DFT results

1. PbTaSbO6 [P312]: DFT-r2SCAN volume 15 Å³/atom
2. AlCNSi [P3m1]: r2SCAN+rVV10 volume 11 Å³/atom
3. ThPN [P21/m]: DFT-HSE06 volume 20 Å³/atom
4. Th2Cu2Se [R-3m]: DFT-r2SCAN volume 23 Å³/atom
5. Pt2GeSiSe2 [R3]: r2SCAN+rVV10 volume 18 Å³/atom
6. ordered Ba0.5Ca0.5CuP [P-3m1]: DFT-r2SCAN volume 21 Å³/atom
7. PbInSbSe3 [P3m1]: r2SCAN+rVV10 volume 27 Å³/atom
8. F4LiTl3 [Cmm2]: r2SCAN+rVV10 volume 20 Å³/atom
9. Cr2KO8Tb [P212121]: DFT-r2SCAN volume 15 Å³/atom
10. ordered Na2W0.5Mo1.5O7 [P21]: DFT-r2SCAN volume 12 Å³/atom
11. PPbSi [P-3m1]: optB86b-vdW volume 24 Å³/atom
12. CaSn2 [R-3m]: DFT-r2SCAN volume 31 Å³/atom
13. SnS [P4/nmm]: r2SCAN+rVV10 volume 26 Å³/atom; vs observed: SnS (Pnma): volume = 24.54 Å³/atom (diffraction)
14. Cs4PbSbF3 [P3m1]: rev-vdW-DF2 volume 32 Å³/atom
15. NiPt3S4 [Cmmm]: DFT-r2SCAN volume 18 Å³/atom
16. BaPb2P2 [R-3m]: DFT-r2SCAN volume 31 Å³/atom
17. AsRb [P212121]: DFT-r2SCAN volume 35 Å³/atom; vs observed: volume = 34.27 Å³/atom (diffraction)
18. C4K2N4Pt [P21/c]: DFT-HSE06 volume 21 Å³/atom; vs observed: C4K2N4Pt (Pccn): volume = 19.88 Å³/atom (diffraction)
19. Al3Dy2Ti [R-3m]: DFT-r2SCAN volume 21 Å³/atom
20. AgLi2Pb [F-43m]: DFT-r2SCAN volume 19 Å³/atom; vs observed: volume = 18.61 Å³/atom (diffraction)
21. Na2CdSiO4 [Pmn21]: DFT-r2SCAN volume 14 Å³/atom
22. Br4OU [I4/m]: r2SCAN+D4 volume 31 Å³/atom
23. CaCu2PdZn2 [Amm2]: DFT-r2SCAN volume 16 Å³/atom
24. MgThTe3 [Cmcm]: r2SCAN+rVV10 volume 30 Å³/atom
25. ordered Rb0.5K0.5ClF [I4mm]: DFT-r2SCAN volume 23 Å³/atom
26. Li8GeO6 [Cm]: DFT-r2SCAN volume 9 Å³/atom; vs observed: Li8GeO6 (P63cm): volume = 9.37 Å³/atom (diffraction)
27. Co3Li3Mg2O8 [R-3m]: r2SCAN+rVV10 volume 8 Å³/atom
28. Ca4Hf5N8 [P-3m1]: r2SCAN+rVV10 volume 14 Å³/atom
29. BaGe2P2 [P42mc]: DFT-r2SCAN volume 25 Å³/atom; vs observed: volume = 24.66 Å³/atom (diffraction)
30. orthorhombic IrSi: DFT-r2SCAN volume 14 Å³/atom; vs observed: volume = 13.99 Å³/atom (diffraction)
31. NaCdBr3 [R3c]: r2SCAN+rVV10 volume 28 Å³/atom
32. H2NY2 [P-3m1]: DFT-PBEsol volume 12 Å³/atom